DFT results

* CaCoS<sub>2</sub>O<sub>8</sub> (C2/m), +1% strain along the [100] axis, no transverse cell relaxation: HSE06 net moment 0.2 μB/atom
* barium strontium tin hydride (BaSrSn<sub>2</sub>H<sub>12</sub>) (R-3m): SevenNet-0 (machine-learned potential) shear modulus (Hill average) 12.67 GPa, Young's modulus (Hill average) 33.65 GPa, elastic constant C11 58.18 GPa, elastic constant C12 27.24 GPa, elastic constant C13 12.04 GPa, elastic constant C33 75.42 GPa
* intermetallic Sc<sub>4</sub>AuAg<sub>2</sub>Al (R-3m), in the Sc<sub>4</sub>AuAg<sub>2</sub>In lattice: PBEsol elastic constant C33 157.2 GPa, elastic constant C44 29.96 GPa, Poisson's ratio (Hill average) 0.326, longitudinal speed of sound in a polycrystal 4.416 km/s, transverse speed of sound in a polycrystal 2.244 km/s, elastic Debye temperature 276.8 K
* titanium manganese oxide (TiMnO<sub>4</sub>) (P2<sub>1</sub>/c), ε<sub>biax</sub> = +2% in the (001) plane: r²SCAN mean electron mass 0.62 m_e
* lead tantalum oxide (PbTa<sub>2</sub>O<sub>6</sub>) (P-31m): PBEsol elastic Debye temperature 315.4 K
* intermetallic OsIn<sub>2</sub> (Fddd): SOGGA11-X calculated band gap 2.0 eV
* beryllium mercury telluride (Be<sub>4</sub>HgTe<sub>5</sub>) (I-4m2): MGGAC hole mass (harmonic mean over directions) 0.416 m_e, median energy of the optical transitions 5.912 eV
* magnesium zinc mercury selenide (MgZn<sub>2</sub>HgSe<sub>4</sub>) (Aem2): HSE03 calculated band gap 1.7 eV
* intermetallic La<sub>3</sub>Au<sub>2</sub> (I4/mmm): PBEsol volume 27 Å³/atom
* strontium lead sulfide (Sr<sub>5</sub>PbS<sub>6</sub>) (P-31m): PBEsol static permittivity 20
* magnesium aluminum tin oxide (MgAl<sub>2</sub>SnO<sub>6</sub>) (R3): SevenNet-l3i5 (machine-learned potential) energy of formation -2.5 eV/atom
* MnGeO<sub>2</sub> (Cmc2<sub>1</sub>), ε<sub>biax</sub> = -1% in the (010) plane: HSE06 calculated smallest direct gap 2.984 eV, largest spin moment on one atom 4.467 μB
* lithium mercury thallium sulfide (LiHg<sub>2</sub>TlS<sub>4</sub>) (I-42m): PBEsol+D3(BJ) elastic constant C13 46.75 GPa, elastic constant C33 61.89 GPa, elastic constant C44 18.63 GPa, Poisson's ratio (Hill average) 0.398, longitudinal speed of sound in a polycrystal 3.168 km/s, transverse speed of sound in a polycrystal 1.302 km/s
* BaSbO<sub>3</sub> (C2/m): PBEsol (remark: doubtful) mean electron mass 0.27 m_e
* GeSe2 (R-3m), on the lattice of HfSe2: vdW-DF-cx density of states within about 0.2 eV of the Fermi level 0.534 states/eV per atom, mean Fermi velocity 2.959 10⁵ m/s
* intermetallic Sr<sub>2</sub>IrAl<sub>2</sub> (C2/m): r²SCAN mean distance from the Al site to its first shell of neighbours 2.572 Å
* intermetallic RuNiAl<sub>2</sub> (P4/mmm): PBEsol elastic constant C13 126.1 GPa, elastic constant C33 338.5 GPa, elastic constant C44 116.2 GPa, Poisson's ratio (Hill average) 0.262, longitudinal speed of sound in a polycrystal 6.900 km/s, transverse speed of sound in a polycrystal 3.920 km/s
* Ba2ZnAsBi (P21/m), -3% biaxial strain in the (010) plane: r²SCAN energy relative to the unstrained cell 12.43 meV/atom, mean in-plane stress, positive in tension -1.798 GPa
* Mn<sub>2</sub>GeBr<sub>6</sub> (P-31m): r2SCAN+rVV10 volume 27 Å³/atom
* cadmium hafnium fluoride (CdHfF<sub>6</sub>) (R-3): PBEsol volume 19 Å³/atom
* intermetallic MgAl (C2/m), in the MgGa lattice: MS0 density of states within about 0.2 eV of the Fermi level 0.427 states/eV per atom
* strontium zirconium platinum antimonide (Sr<sub>2</sub>ZrPt<sub>3</sub>Sb<sub>4</sub>) (P-4m2), ε<sub>biax</sub> = -1.2% in the (001) plane: r²SCAN density of states within about 0.2 eV of the Fermi level 0.436 states/eV per atom, energy relative to the unstrained cell 2.216 meV/atom, mean in-plane stress, positive in tension -1.218 GPa
* cobalt gallium germanide (Co<sub>6</sub>Ga<sub>5</sub>Ge) (Cmmm), magnetic ordering: ferromagnetic: PBEsol net moment 0.2 μB/atom
* lithium gold sulfide (Li<sub>3</sub>AuS<sub>2</sub>) (R32): MACE-MPA-0 (machine-learned potential) volume 23 Å³/atom; vs observed: Li3AuS2 (Ibam): volume = 17.04 Å³/atom (153 K, diffraction)
* magnesium silver platinum silicide (MgAgPt<sub>3</sub>Si) (R3m): LDA density of states within about 0.2 eV of the Fermi level 0.291 states/eV per atom
* Al<sub>5</sub>Sb<sub>3</sub>Te<sub>3</sub> (Pmm2): mBJ hole mass (harmonic mean over directions) 0.816 m_e
* HfW<sub>3</sub>C<sub>2</sub>N<sub>2</sub> (R-3m): PBEsol (remark: doubtful) lattice constant c 30.10 Å
* lithium lutetium telluride (LiLuTe<sub>2</sub>) (R-3m): PBEsol calculated smallest direct gap 2.201 eV
* barium gold phosphide (Ba<sub>2</sub>Au<sub>3</sub>P<sub>3</sub>) (Immm): MACE-MPA-0 (machine-learned potential) lowest optical phonon at the zone centre (negative if imaginary) -47.28 cm⁻¹
* intermetallic CaCoPt<sub>2</sub>Ga<sub>4</sub> (R-3m): r²SCAN (remark: doubtful: it includes the strain energy of another functional's geometry) energy of formation -0.6 eV/atom
* GeSi<sub>5</sub> (P3m1): r²SCAN energy of formation 0.0 eV/atom
* Hf3B2 (P4/mbm): HSE06 volume 15 Å³/atom